Simulation summary

formula, space group, case, method, remark, result, observed
cesium cadmium tribromide, P63/mmc, -, HSE06@PBE, -, calculated largest energy gap near the Fermi level 4.030 eV; calculated electronic gap between occupied and empty levels 4.030 eV, optical gap 4.1 eV (experimental value quoted from earlier work)
Ge5Si, P3m1, "neutral Ge on the Si site, supercell of 24 atoms", hybrid DFT (HSE06), "doubtful: the step to a band edge, which was taken from another method's bands, may not hold here", calculated largest energy gap near the Fermi level 0.947 eV; calculated electronic gap between occupied and empty levels 0.947 eV, -
MnBi2Te4, -, sheet, hybrid DFT (HSE06), -, calculated largest energy gap near the Fermi level 1.368 eV; calculated electronic gap between occupied and empty levels 1.368 eV; max. atomic spin moment ms 4.493 μ_B, -
SrCaO2, R-3m, -, DFT-PBE, -, calculated largest energy gap near the Fermi level 3.420 eV; calculated electronic gap between occupied and empty levels 3.420 eV, -
aluminum orthoniobate, Pbcn, "neutral vacant O site (next to 1 Al and 2 Nb), supercell of 48 atoms", DFT (r2SCAN), -, calculated largest energy gap near the Fermi level 2.606 eV; calculated electronic gap between occupied and empty levels 0.139 eV, -
SnGe4SiN8, C2/m, -, HSE06@PBE, -, calculated largest energy gap near the Fermi level 2.386 eV; calculated electronic gap between occupied and empty levels 2.386 eV, -
SnSSe, C2/m, "substitutional Nb impurity at the Sn site (next to 2 S and 4 Se), doped with 12.5% niobium", hybrid DFT (HSE06), "doubtful: a missing or small moment may come from starting with too little spin, or none", calculated largest energy gap near the Fermi level 0.293 eV; calculated electronic gap between occupied and empty levels 0.000 eV; total spin moment ms of the cell 0.000 μ_B; max. atomic spin moment ms 0.000 μ_B, "SnSSe (alloy, P-3m1): band gap 1.59 eV (nanostructure, diffuse reflectance)"
MgZnO2, R-3m, "N substituting for O, 1 in 14", hybrid DFT (HSE06), -, calculated largest energy gap near the Fermi level 2.182 eV; calculated electronic gap between occupied and empty levels 1.386 eV; total spin moment ms of the cell 1 μ_B; max. atomic spin moment ms 0.472 μ_B, Mg0.5Zn0.5O (alloy): band gap 4.5 eV (film)
Ge3Si3N8, R3, -, DFT-PBEsol, -, calculated largest energy gap near the Fermi level 2.937 eV; calculated electronic gap between occupied and empty levels 2.937 eV, -
ScAlN2, P3m1, "neutral vacant Sc site, supercell of 36 atoms", DFT-PBE, doubtful, calculated largest energy gap near the Fermi level 2.144 eV; calculated electronic gap between occupied and empty levels 0.394 eV, -
Li16SBr11Cl4, P1, -, r²SCAN+D3(BJ), -, calculated largest energy gap near the Fermi level 4.560 eV; calculated electronic gap between occupied and empty levels 1.051 eV, -
InGa5As6, Pmm2, -, HSE06@PBE, -, calculated largest energy gap near the Fermi level 0.904 eV; calculated electronic gap between occupied and empty levels 0.904 eV, -